DFT results

YMnRuSi$_{2}$ [I-4m2] by HSE06 hybrid DFT => DOS near E$_{F}$ (about ±0.4 eV) 0.285 states/eV per atom, spin polarisation near the Fermi level 7.03 %, largest local magnetic moment (spin contribution) 3.649 μ_B, enthalpy of mixing ΔH$_{mix}$ from the I4/mmm end members YMn$_{2}$Si$_{2}$ and YRu$_{2}$Si$_{2}$ 3.489 meV/atom
Ga3PNSb [Cm] by HSE06 hybrid DFT => DOS near E$_{F}$ (about ±0.4 eV) 0.087 states/eV per atom
ScTiFe$_{2}$Re$_{2}$ [Imm2] by LDA (VWN) => DOS near E$_{F}$ (about ±0.4 eV) 1.095 states/eV per atom, spin polarisation near the Fermi level -1.54 %, largest local magnetic moment (spin contribution) 1.505 μ_B
WMnO₄ [Cmmm, No. 65] by PBEsol+SOC => DOS near E$_{F}$ (about ±0.4 eV) 0.423 states/eV per atom, largest local magnetic moment (spin contribution) 3.686 μ_B, largest single-atom μ$_{orb}$ (magnitude) 0.015 μ_B [observed: WMnO4 (P2/c): ordered moment = 4.6 μB (for Mn, at a low temperature, by neutron powder diffraction, on a polycrystal)]
Ir$_{10}$CoNi [I4/mmm] by TASK => DOS near E$_{F}$ (about ±0.4 eV) 0.899 states/eV per atom, spin polarisation near the Fermi level -2.86 %, largest local magnetic moment (spin contribution) 2.267 μ_B
FeAlGe [P4/nmm] by HISS => DOS near E$_{F}$ (about ±0.4 eV) 0.283 states/eV per atom
cobalt monogermanide [Pnma] by r²SCAN-L => DOS near E$_{F}$ (about ±0.4 eV) 0.851 states/eV per atom
Y$_{2}$ZnIn [I4/mmm] by r2SCAN meta-GGA => DOS near E$_{F}$ (about ±0.4 eV) 0.612 states/eV per atom
K$_{3}$MgCoBiO$_{6}$ [C2] by DFT (PBEsol) => DOS near E$_{F}$ (about ±0.4 eV) 0.314 states/eV per atom, spin polarisation near the Fermi level -57.94 %, largest local magnetic moment (spin contribution) 2.640 μ_B
MgGa$_{5}$O$_{8}$ [F-43m] by HISS => DOS near E$_{F}$ (about ±0.4 eV) 0.080 states/eV per atom
Mn$_{3}$Pt [R-3m] by HSE06 hybrid DFT => DOS near E$_{F}$ (about ±0.4 eV) 0.321 states/eV per atom, spin polarisation near the Fermi level -23.29 %, largest local magnetic moment (spin contribution) 3.828 μ_B [observed: Mn3Pt (Cu3Au type, Pm-3m): ordered moment = 3 μB (for Mn, 77 K, atomically ordered)]
V$_{4}$CrW [P2/m] by mBEEF => DOS near E$_{F}$ (about ±0.4 eV) 1.171 states/eV per atom
CrBiO4 [C2/c] by r²SCAN+rVV10 => DOS near E$_{F}$ (about ±0.4 eV) 0.252 states/eV per atom, spin polarisation near the Fermi level 99.86 %, largest local magnetic moment (spin contribution) 0.871 μ_B
Fe$_{2}$As$_{2}$O$_{7}$ [C2/m] by PBEsol+SOC => DOS near E$_{F}$ (about ±0.4 eV) 0.495 states/eV per atom, largest local magnetic moment (spin contribution) 3.628 μ_B, largest single-atom μ$_{orb}$ (magnitude) 0.067 μ_B
LaW$_{2}$Si$_{2}$C [P4/mmm] by rev-vdW-DF2 => DOS near E$_{F}$ (about ±0.4 eV) 0.449 states/eV per atom
Sc2ZrPdPt2 [C2/c], +1% biaxial strain in the (001) plane by HSE06 hybrid DFT => DOS near E$_{F}$ (about ±0.4 eV) 0.376 states/eV per atom, energy difference ΔE with respect to the unstrained lattice 2.752 meV/atom, mean in-plane stress σ$_{∥}$ (positive = tensile) 2.377 GPa